| Compound | Space group | System | Method | Remark | Result | measured |
|---|---|---|---|---|---|---|
| bismuth sulfide (Bi₂S₃) | Pccn | - | GGA-PBEsol | - | electron effective mass 0.63 m_e | Bi2S3 (Pnma): electron mass 0.76 m_e (polycrystal, 3.4e+19 carriers per cm³, 295 K) |
| C₂Cl₄N₃P | Cmcm | biaxially strained by +1% in the (001) plane | HSE06+D3 | - | lattice constant a 7.357 Å; lattice constant b 13.00 Å; lattice constant c 8.751 Å; density 1.895 g/cm³; mean distance to the nearest neighbour 1.553 Å; shortest distance from P to its first shell of neighbours 1.607 Å | - |
| potassium tellurate (K₂TeO₄) | I4/mmm | - | HSE | - | electron effective mass 0.65 m_e | - |
| Re₂MoTe₆ | P-6m2 | - | optPBE-vdW | - | formation energy 0.07 eV/atom | - |
| Pd₂Al | P6₃/mmc | - | GGA-PBEsol | - | density of states within about 0.2 eV of the Fermi level 0.281 states/eV per atom | - |
| Y₂ZrO₃ | P-3m1 | - | AM05 | - | density of states within about 0.2 eV of the Fermi level 0.402 states/eV per atom | - |
| InGa₃P₂Sb₂ | Cmm2 | +3% uniaxial strain parallel to [100] | r²SCAN | - | energy relative to the unstrained cell 6.482 meV/atom; uniaxial stress, positive in tension 2.673 GPa | - |
| Sn₃Zn₂SeTe₄ | R3m | - | r²SCAN | doubtful: it includes the strain energy of another functional's geometry | formation energy -0.26 eV/atom | - |
| C₁₀H₈BrSb₃O₂ | P2₁/m | - | r2SCAN+D3(BJ) | - | mean distance from the Sb site to its first shell of neighbours 2.014 Å | - |
| LaClAt2 | R3m | - | TASK | - | hole mass (harmonic mean over directions) 0.670 m_e | - |
| Sc₄RuNi₂Zn | R-3m | - | HSE | - | volume 16.6 Å³/atom | - |
| MgCo₂AsP | I4mm | - | GGA-PBEsol | - | formation energy -0.49 eV/atom | - |
| MgCdZnSe₃ | Imm2 | - | PET-OMAD-S (machine-learned potential) | without LO-TO splitting | highest zone-center phonon 301 cm-1 | - |
| C₂H₆Cl₂STe | P2₁ | - | rVV10 | without LO-TO splitting | highest zone-center phonon 3080 cm-1 | - |
| niobium monoselenide (NbSe) | P4/nmm | - | DFT-LDA | doubtful: it relaxed to a cell whose proportions differ from the given one's by over 8% | volume 17.1 Å³/atom | - |
| FeCo₃ | P6₃/mmc | - | EAM (force field) | - | lowest optical phonon at the zone centre (negative if imaginary) 108.9 cm⁻¹ | - |
| Mn₂VGa₃ | P4/mmm | - | PET-OMat-S (machine-learned potential) | - | shear modulus (Hill average) 55.11 GPa; Young's modulus (Hill average) 143.0 GPa; elastic constant C11 231.6 GPa; elastic constant C12 22.78 GPa; elastic constant C13 93.33 GPa; elastic constant C33 176.1 GPa | - |
| VSnO₄ | I4₁md | ↑↑ spin arrangement | r²SCAN | - | magnetic moment 0.17 μB/atom | - |
| TeAsI | C2/m | - | HSE06+D3 | - | density 5.700 g/cm³; mean distance to the nearest neighbour 2.767 Å; lattice constant a 14.07 Å; lattice constant b 4.037 Å; lattice constant c 9.126 Å; β of the conventional cell 132.2 ° | - |
| Na3Ag3Sb2 | R-3m | - | GGA-PBEsol | - | volume 25.0 Å³/atom | - |
| NaCaCoH₆ | F-43m | - | B3PW91 | - | calculated smallest direct gap 4.591 eV | - |
| Zr₃TiTe₈ | R-3m | under an applied pressure of 1 GPa | r2SCAN+D3(BJ) | doubtful | density of states within about 0.4 eV of the Fermi level 0.301 states/eV per atom | - |
| C₂H₄N₂S₂ | P2₁/c | - | r2SCAN+D3(BJ) | - | electron effective mass 1.19 m_e | - |
| Pd2AgS4 | P2/m | - | MACE-MPA-0 (machine-learned potential) | - | volume 19.7 Å³/atom | - |